1. RuNi, (110) film, about 9 Å thick ({100} on the underlying cubic axes): PBE density of states within about 0.2 eV of the Fermi level 1.601 states/eV per atom
2. NaCl-type strontium sulphide(110), 8.5 Å thick: SevenNet-0 (machine-learned potential) surface energy 0.76 J/m²
3. tantalum mononitride (TaN) (#189), (10-10)-oriented surface, 6.0 Å thick: PBEsol work function 3.75 eV [measured: TaN (phase not stated): work function 4.3 eV (film, approximate, gate metal)]
4. magnesium germanium nitride (MgGeN<sub>2</sub>) (#160), C replacing N (C<sub>N</sub>) (next to 1 Ge), 1/32 substitution: PBE (remark: doubtful: the moment doesn't fit the electron count, so bands are partly filled on this k-mesh) net spin moment of the cell 1.25 μB, largest spin moment on one atom 0.430 μB
5. α-hafnium metal(10-10), 8.3 Å thick: r2SCAN work function 3.85 eV [measured: Hf (hcp, P63/mmc): work function 3.9 eV (photoemission)]
6. W<sub>2</sub>MoS<sub>3</sub>Se<sub>3</sub> (#8), sheet, 2L: PBE+D3(BJ) cleavage energy 0.57 J/m²
7. Be<sub>3</sub>Y<sub>2</sub>As<sub>4</sub> (#187): rSCAN (remark: doubtful) density of states within about 0.4 eV of the Fermi level 0.192 states/eV per atom
8. AsSbSTe<sub>2</sub>, neutral S-on-As antisite defect (S<sub>As</sub>) in a sheet, with +1.5% equibiaxial in-plane strain applied to a 35-atom cell: PBEsol height between the outermost atoms 7.014 Å, mean outward shift of the defect site's first shell of neighbours 0.093 Å, largest shift of a host atom 0.490 Å
9. silicon dioxide (SiO<sub>2</sub>), (110) film, roughly 12 Å in thickness, outermost O sites occupied by Se: PBE+D3(BJ) calculated smallest direct gap 2.712 eV
10. barium hydride chloride (BaHCl) (#129), (100)-oriented surface, 10.9 Å thick: MACE-MPA-0 (machine-learned potential) surface energy 0.44 J/m²
11. GeP (C2/m), sheet, 1 layer: HSE06@PBE calculated smallest direct gap 2.457 eV [measured: bulk GeP (C2/m): band gap 0.9 eV]
12. In<sub>2</sub>Ga<sub>4</sub>AlSb<sub>7</sub> (#160): PET-MAD-S 1.6 (machine-learned potential) shear modulus (Hill average) 24.89 GPa, Young's modulus (Hill average) 63.29 GPa, elastic constant C11 83.48 GPa, elastic constant C12 28.96 GPa, elastic constant C13 24.30 GPa, elastic constant C33 93.26 GPa
13. CuInAl, (110) film, roughly 9 Å in thickness, outermost In sites occupied by Ga: LDA calculated band gap 0.00 eV
14. Nb<sub>2</sub>CP MAX phase, Ta replacing Nb (Ta<sub>Nb</sub>), 1/16 substitution: r2SCAN lattice constant a 3.306 Å, lattice constant c 11.52 Å, mean distance from the doped site to its 3 nearest neighbours 2.210 Å, change in volume per atom -0.094 %
15. IrPtSi<sub>2</sub>(010) (#11), 7.1 Å thick: PBEsol mean distance to the nearest neighbour 2.345 Å, distance between the film's outermost nuclei 5.344 Å, shortest distance between two atoms 2.304 Å
16. SnZn3O4 (Cm): PBEsol volume 13.1 Å³ per atom